crystal; space group; system; expt.; method; remark; result
Na4ZnCdS4; I222; -; -; SCAN; doubtful: it includes the strain energy of another functional's geometry; E_f -1.1 eV atom⁻¹
LiNaAg₂O₂; No. 15; point defect Na_Li×, vs. pure elements, 24 atoms/cell; -; PBE; -; energy of formation 0.7 eV
Be₂BiI(112̄0) slab; No. 156; 4.1 Å slab; -; PBEsol; doubtful: the cells may differ in a second way, such as a distortion that only some of them made, so their differences needn't come from the stated change; γ_surf 0.2 J/m²
SrPd₂As₂; No. 139; point defect Sn_As, 1-in-10 replacement; -; r2SCAN; -; substitutional energy 0.3 eV
KSnAs(101̄0) slab; No. 186; 7.1 Å slab; -; PBEsol; -; conduction band minimum below the vacuum level 2.8 eV
Sr3P4; P1; neutral P vacancy (8-fold site), 28-atom cell; -; optB88-vdW; -; "calculated largest Eg near the Fermi energy 0.798 eV; calculated HOMO-LUMO energy gap ΔEHL 0.000 eV"
YNbO₄; No. 4; -; -; PBE; doubtful: it includes the strain energy of another functional's geometry; E_f -3.1 eV atom⁻¹
Y₂ScInN₄(010) slab; No. 12; 8.4 Å slab; -; PBE; -; calculated bandgap 0.5 eV
Ca₃MnO₄; No. 12; point defect Sc_Ca (site 1 of 2), 16.7% scandium-substituted, +0.5% equibiaxial strain in (010) ∥ cubic {110}; -; PBEsol; -; "calculated largest Eg near the Fermi energy 0.511 eV; calculated HOMO-LUMO energy gap ΔEHL 0.000 eV"
Al4PAs2Sb; Cm; (010) surface, 4.1 Å film; -; optB88-vdW; -; conduction band minimum below the vacuum level 3.6 eV
InAg₃O₂; No. 166; point defect Ni_In, 1-in-4 replacement; -; PBE; -; "density of states within about 0.4 eV of the Fermi energy 0.223 states/eV per atom; near-EF spin polarization -53.93 %; net magnetic moment of the simulation cell (spin only) 0.676 μ_B; maximum site-projected spin moment 0.576 μ_B"
Cu₂GaAlO₄(001) slab; No. 58; 5.8 Å slab; -; HSEsol; -; conduction band minimum below the vacuum level 3.2 eV
MgZnO₂; No. 156; -; MgZnO2 (alloy, P63mc): band gap = 4.5 eV (film); HSE06@PBE; -; calculated bandgap 3.6 eV
SrSi₆N₈; No. 44; -; band gap = 3.6 eV (powder, diffuse reflectance edge); PBEsol; -; "calculated largest Eg near the Fermi energy 3.127 eV; calculated HOMO-LUMO energy gap ΔEHL 3.127 eV"
PbCdSSe(112̄0) slab; No. 160; 4.1 Å slab; -; PBE; -; conduction band minimum below the vacuum level 3.2 eV
Fe4NiPd3B8; Cm; -; -; PBE; -; mixing energy relative to FeNiB₂ and FePdB₂ in the Pmn21 structure 17.72 meV/atom